Simulation summary

With MACE-MPA-0 (machine-learned potential), we obtain for MgS [No. 216] a cell volume per atom of 23.2 Å^3/atom. Experiment gives MgS (Fm-3m) a volume of 17.61 Å³/atom (diffraction).
With HSE06+D3(BJ), we obtain for TaCdI4 [No. 12] an E_f of -0.56 eV per atom.
With PBEsol, we obtain for NbOsP [No. 216] a lowest Γ-point phonon frequency excluding acoustic modes (imaginary reported as negative) of 234.0 1/cm.
Calculations on Ti2W3 [R-3m] (+1% biaxial strain in the (0001) plane) with EAM (force field) yield a cell volume per atom of 17.0 Å^3/atom.
Calculations on MgTe [F-43m] with QSGW yield a computed direct band gap of 4.489 eV. In the lab, MgTe (F-43m) shows a band gap of 3.67 eV (2 K).
Calculations on Cd2Hg2S3Te [No. 6] with r2SCAN yield an E_f of -0.47 eV per atom.
With PET-MAD-S 1.6 (machine-learned potential), we obtain for CuTe2S [No. 8] a lowest Γ-point phonon frequency excluding acoustic modes (imaginary reported as negative) of 19.81 1/cm.
With mBEEF, we obtain for In2GeBi2 [No. 12] (remark: doubtful: it includes the strain energy of another functional's geometry) an E_f of 0.17 eV per atom.
Calculations on PtSe2 [No. 227] (on the lattice of PtS2) with AM05 yield a computed energy band gap of 0.27 eV. In experiments on PtSe2 (1T, P-3m1), the band gap is 0.62 eV (film, bilayer, scanning tunneling spectroscopy).
Calculations on ScAgAl [No. 38] with HSE06 yield a bulk elastic modulus of 88 GPa.
With MACE-MPA-0 (machine-learned potential), we obtain for BaScZn2Ge2 [No. 164] (remark: without LO-TO splitting) a highest-frequency Γ mode without LO–TO splitting of 213 1/cm.
With r2SCAN, we obtain for Ti4N2AsSb [No. 187] a cell volume per atom of 13.7 Å^3/atom.
With PET-OMat-S (machine-learned potential), we obtain for Zn3WN4 [No. 121] an elastic stiffness c44 of 80.99 GPa, a Hill-averaged Poisson ratio of 0.304, a speed of sound (longitudinal, polycrystalline) of 5.528 km s⁻¹, an aggregate shear-wave velocity V_S of 2.933 km s⁻¹ and a θ_D from the mean sound velocity of 419.8 K.
Calculations on Fr2NaGaCl5F [I4mm] (+1.8% shear strain between [110] and [001]) with PBEsol yield a lowest Γ-point phonon frequency excluding acoustic modes (imaginary reported as negative) of 23.01 1/cm, an average high-frequency dielectric constant of 3.073 and an isotropically averaged refractive index n(λ → ∞) of 1.753.
Calculations on galena (PbS) [Fm-3m] (+0.5% uniaxial strain along [110]) with MGGAC yield a computed direct band gap of 0.755 eV. In the lab, unstrained PbS (rocksalt, Fm-3m) shows a smallest direct gap of 0.41 eV (300 K, direct).
With r²SCAN+SOC, we obtain for Co4Ni4AsP3 [I4mm] (at 5 GPa) a density of states within about 0.4 eV of the Fermi energy of 0.340 states/eV per atom.